Computed values

[GGA-PBEsol] Ba3GeS4 [Pm-3m] (remark: without LO-TO splitting): highest phonon wavenumber at q = 0 (without LO–TO splitting) = 213 cm^-1
[MACE-MPA-0 (machine-learned potential)] Zr4Ta4SiCN4 [C222] (remark: without LO-TO splitting): highest phonon wavenumber at q = 0 (without LO–TO splitting) = 666 cm^-1
[DFT-LDA] 3C-SiC [F-43m], +1.2% uniaxial strain along [001] (remark: without LO-TO splitting): highest phonon wavenumber at q = 0 (without LO–TO splitting) = 796 cm^-1 [measured: unstrained SiC (3C (zinc blende), F-43m): highest zone-centre phonon 797.5 cm⁻¹ (292 K, FTIR reflectance)]
[GGA-PBEsol] SnGe [F-43m] (remark: without LO-TO splitting): highest phonon wavenumber at q = 0 (without LO–TO splitting) = 218 cm^-1
[PET-OMat-S (machine-learned potential)] Sn2PbSi5 [Cmm2] (remark: without LO-TO splitting): highest phonon wavenumber at q = 0 (without LO–TO splitting) = 411 cm^-1
[GGA-PBE] RbZn2AsSe [I-4m2] (remark: without LO-TO splitting): highest phonon wavenumber at q = 0 (without LO–TO splitting) = 207 cm^-1
[PET-OMAD-S (machine-learned potential)] Na3PAs2Br2 [Fmm2] (remark: without LO-TO splitting): highest phonon wavenumber at q = 0 (without LO–TO splitting) = 631 cm^-1
[PET-OMat-S (machine-learned potential)] ZnGeH6 [Imma] (remark: without LO-TO splitting): highest phonon wavenumber at q = 0 (without LO–TO splitting) = 1592 cm^-1
[GGA-PBE] B2 MgAu, +3% biaxial strain in the (111) plane, other dimensions held (remark: without LO-TO splitting): highest phonon wavenumber at q = 0 (without LO–TO splitting) = 181 cm^-1
[MACE-MPA-0 (machine-learned potential)] InScO3 [P63/mmc] (remark: without LO-TO splitting): highest phonon wavenumber at q = 0 (without LO–TO splitting) = 567 cm^-1
[PBE+D3] SrCd2As2 [P-3m1], +2.4% biaxial strain in the (0001) plane (remark: without LO-TO splitting): highest phonon wavenumber at q = 0 (without LO–TO splitting) = 156 cm^-1
[rigid-ion Morse (force field)] ZrSiO4 [F-43m], at 5 GPa (remark: without LO-TO splitting): highest phonon wavenumber at q = 0 (without LO–TO splitting) = 1156 cm^-1 [measured: ZrSiO4 (zircon, tetragonal, I41/amd) at ambient pressure: highest zone-centre phonon 1008 cm⁻¹ (Raman spectroscopy)]
[GGA-PBEsol] TiCo2Al [P4/mmm], -0.8% uniaxial strain along [001] (remark: without LO-TO splitting): highest phonon wavenumber at q = 0 (without LO–TO splitting) = 411 cm^-1
[GGA-PBEsol] GaAlN2 [P3m1], +2% biaxial strain in the (0001) plane (remark: without LO-TO splitting): highest phonon wavenumber at q = 0 (without LO–TO splitting) = 685 cm^-1
[MACE-MPA-0 (machine-learned potential)] LiCuHgI4 [P222] (remark: without LO-TO splitting): highest phonon wavenumber at q = 0 (without LO–TO splitting) = 257 cm^-1
[CHGNet 0.3.0 (machine-learned potential)] TaTiN2 [P4/mmm], +1.6% biaxial strain in the (001) plane (remark: without LO-TO splitting): highest phonon wavenumber at q = 0 (without LO–TO splitting) = 355 cm^-1
[PBE+D3(BJ)] 3R-MoSSe [R3m], +2% uniaxial strain along [11-20] (remark: without LO-TO splitting): highest phonon wavenumber at q = 0 (without LO–TO splitting) = 434 cm^-1 [measured: MoSSe (Janus 2H-type monolayer, P3m1): highest zone-centre phonon 441 cm⁻¹ (monolayer, 298 K, Raman)]
[SevenNet-l3i5 (machine-learned potential)] Hf3ZrN2 [Amm2] (remark: without LO-TO splitting): highest phonon wavenumber at q = 0 (without LO–TO splitting) = 468 cm^-1
[GGA-PBEsol] SnCdS2 [P4/mmm], +3% uniaxial strain along [100], other dimensions held (remark: without LO-TO splitting): highest phonon wavenumber at q = 0 (without LO–TO splitting) = 197 cm^-1
[PET-OMat-S (machine-learned potential)] PbCdSSe [Pmm2] (remark: without LO-TO splitting): highest phonon wavenumber at q = 0 (without LO–TO splitting) = 211 cm^-1
[r²SCAN] In3AlO6 [R3], -3.6% biaxial strain in the (0001) plane (remark: without LO-TO splitting): highest phonon wavenumber at q = 0 (without LO–TO splitting) = 696 cm^-1
[PET-OMAD-S+D3(BJ) (machine-learned potential)] GaSc2Al3N6 [Amm2] (remark: without LO-TO splitting): highest phonon wavenumber at q = 0 (without LO–TO splitting) = 707 cm^-1
[PET-OMAD-S (machine-learned potential)] K4PCl [R-3m] (remark: without LO-TO splitting): highest phonon wavenumber at q = 0 (without LO–TO splitting) = 216 cm^-1
[SevenNet-l3i5 (machine-learned potential)] Ni4Cd3Si3 [Pm] (remark: without LO-TO splitting): highest phonon wavenumber at q = 0 (without LO–TO splitting) = 390 cm^-1
[PET-MAD-S 1.6 (machine-learned potential)] wurtzite CdSe [P63mc], -1.6% biaxial strain in the (0001) plane (remark: without LO-TO splitting): highest phonon wavenumber at q = 0 (without LO–TO splitting) = 189 cm^-1
[SevenNet-l3i5 (machine-learned potential)] LaScO3 [P3m1] (remark: without LO-TO splitting): highest phonon wavenumber at q = 0 (without LO–TO splitting) = 559 cm^-1
[PW91] zincblende GaP [F-43m], -2% biaxial strain in the (110) plane (remark: without LO-TO splitting): highest phonon wavenumber at q = 0 (without LO–TO splitting) = 371 cm^-1 [measured: unstrained GaP (F-43m): highest zone-centre phonon 366 cm⁻¹ (300 K, infrared reflectivity)]
[revPBE] rhombohedral perovskite KNbO3 (remark: without LO-TO splitting): highest phonon wavenumber at q = 0 (without LO–TO splitting) = 591 cm^-1 [measured: highest zone-centre phonon 600 cm⁻¹ (A1(TO) frequency)]
[MACE-MPA-0+D3(BJ) (machine-learned potential)] WMoS4, isolated sheet (remark: without LO-TO splitting): highest phonon wavenumber at q = 0 (without LO–TO splitting) = 452 cm^-1
[SevenNet-l3i5 (machine-learned potential)] Mg3Zn2O5 [R-3m] (remark: without LO-TO splitting): highest phonon wavenumber at q = 0 (without LO–TO splitting) = 583 cm^-1
[rigid-ion Morse (force field)] rutile SnO2 (remark: without LO-TO splitting): highest phonon wavenumber at q = 0 (without LO–TO splitting) = 857 cm^-1 [measured: highest zone-centre phonon 779.5 cm⁻¹ (rutile, powder, 80 K, Raman spectroscopy)]
[PET-MAD-S 1.6 (machine-learned potential)] Ba3Al2Pb2 [Immm] (remark: without LO-TO splitting): highest phonon wavenumber at q = 0 (without LO–TO splitting) = 353 cm^-1